rhombohedral gallium monosulfide in #166, -1.2% (0001) biaxial strain / LDA / electron band mass: 0.48 m_e
monoclinic In₂GeSiO₇ in #8, (001) plane strained biaxially by +3.6%, remaining dimensions unchanged / GGA-PBEsol / mean NN distance: 1.790 Å / shortest bond length from In to its first coordination sphere: 2.162 Å / distance from In to its farthest first-shell neighbor: 2.307 Å
trigonal Hf₃Ta₃C₄Ge₂ in #156 / LDA / N(E) within ~0.4 eV of E_F: 0.500 states/eV per atom
rhombohedral scandium orthoaluminate in #167, at 20 GPa / AM05 (remark: doubtful: the differences between the cells may be largely numerical noise or rounding) / m_h* (harmonic average over directions): 0.916 m_e
Ge4HfSnO8 in P2/m / SCAN / m_h* (harmonic average over directions): 1.335 m_e
tetragonal ordered Ta₁.₅Nb₀.₅S₅ in #99 / GGA-PBE / N(E) within ~0.4 eV of E_F: 0.442 states/eV per atom
cubic MnZn₄ in #229, [001] axis strained uniaxially by +2% / PET-OMat-S (machine-learned potential) (remark: not the ground state) / volume per atom: 19.2 Å^3/atom
tetragonal La₃In₄Cl in #140, -3% (100) biaxial strain / GGA-PBEsol / N(E) within ~0.4 eV of E_F: 0.430 states/eV per atom / elastic strain energy: 22.47 meV/atom / mean in-plane stress (negative in compression): -4.593 GPa
trigonal HfSn₄S₈Se₂ in #156 / PBE+D3(BJ) / m_h* (harmonic average over directions): 0.552 m_e
tetragonal Sc₂YN₃ in #139, +1.6% (001) biaxial strain / PET-OMat-S (machine-learned potential) / volume per atom: 13.0 Å^3/atom
trigonal Ag₅Pb₂O₆ in #162, [0001] axis strained uniaxially by -2.4% / GGA-PBE / volume per atom: 15.8 Å^3/atom [observed: unstrained Ag5Pb2O6 (P-31m): volume 15.03 Å³/atom (diffraction)]
hexagonal TiSeTe in #187 / LDA / N(E) within ~0.2 eV of E_F: 0.663 states/eV per atom
C16 Zr₂Ni in #140, -1.6% (001) biaxial strain / GGA-PBE / N(E) within ~0.2 eV of E_F: 1.036 states/eV per atom / elastic strain energy: 5.622 meV/atom / mean in-plane stress (negative in compression): -3.005 GPa
monoclinic KLaSiS₄ in #11, +1.2% (001) biaxial strain / GGA-PBEsol / volume per atom: 25.5 Å^3/atom
Nb₄AlC₃ MAX phase, -2.25% (112̄0) biaxial strain / GGA-PBE / N(E) within ~0.4 eV of E_F: 0.292 states/eV per atom / elastic strain energy: 19.00 meV/atom / mean in-plane stress (negative in compression): -10.49 GPa
orthorhombic ordered WTiSi₁.₅Ge₀.₅ in #25 / BLYP / enthalpy of formation: -0.05 eV atom⁻¹
orthorhombic silver(I) nitrite in #44 / HSE06@PBE / calculated bandgap: 2.77 eV
rhombohedral sodium metaphosphate in #160 / rev-vdW-DF2 (remark: doubtful) / m_h* (harmonic average over directions): 2.239 m_e
chalcopyrite copper gallium selenide in #122, at 4 GPa / WC / calculated minimum direct band gap: 0.275 eV [observed: CuGaSe2 (I-42d) at ambient pressure: band gap 1.68 eV (bulk)]
hexagonal ordered SrZn₂.₅Cd₂.₅ in #187 / PET-OMat-S (machine-learned potential) / enthalpy of formation: -0.17 eV atom⁻¹
tetragonal cadmium(II) chloride in #115 / MACE-MPA-0+D3(BJ) (machine-learned potential) / ΔE relative to R3̄m: 90.12 meV/atom
tetragonal MnFe₂Ni₂ in #123, under uniaxial strain of -2.25% in the [001] direction, other dimensions fixed / GGA-PBE (remark: doubtful) / calculated bandgap: 0.00 eV
In2GaAlO6 in R3, +2.4% biaxial strain in the (0001) plane, other dimensions held / GGA-PBEsol / mean in-plane stress (negative in compression): 10.85 GPa
tetragonal Ca₂MnZnO₆ in #123 / GGA-PBEsol / N(E) within ~0.2 eV of E_F: 0.797 states/eV per atom / spin polarisation in the vicinity of the Fermi level: 58.18 % / maximum site-projected spin moment: 1.823 μB